Compound; Space group; System; expt.; Functional; Mean atomic volume [Å³/atom]
ScAlO3; Cmc21; -; ScAlO3 (Pnma): volume 9.30 Å³/atom (283 K, diffraction); r²SCAN; 11.9
Nb2TiB4; Immm, No. 71; -; -; r²SCAN; 10.2
Cs3AgZnGaSb3; P21/m; no spin; -; HSE06+D3; 35.2
ordered GeTe0.25Se0.75; R3m, No. 160; -; -; r²SCAN+rVV10; 24.4
YCa3O4; I4/mmm, No. 139; -; -; r²SCAN; 13.7
ZrTeS; C2/m; -; -; r²SCAN+rVV10; 27.5
ordered In0.5Ga0.5Te; I4/mcm, No. 140; -; -; HSEsol; 29.0
α-molybdenum disilicide; I4/mmm, No. 139; -; volume 13.42 Å³/atom (diffraction); r²SCAN; 13.4
TaMgBa2O6; Fm-3m, No. 225; -; -; r²SCAN; 13.8
potassium metavanadate; C2/c, No. 15; -; KVO3 (Pbcm): volume 15.87 Å³/atom (diffraction); r²SCAN+rVV10; 18.4
Zn7Fe; Fm-3m, No. 225; -; -; r²SCAN; 13.6
BiAcO4; Cmc21, No. 36; -; -; HSE06; 15.4
CoNi3O4; Pm-3m, No. 221; -; -; r²SCAN+U; 9.3
CdZnAs2; Pca21; -; -; r²SCAN+rVV10; 21.3
Nb3Ti4Bi2Na5O7F28; P1, No. 1; -; -; r²SCANh; 14.6
PtLi3Ge2; P-3m1, No. 164; -; -; r²SCAN; 14.0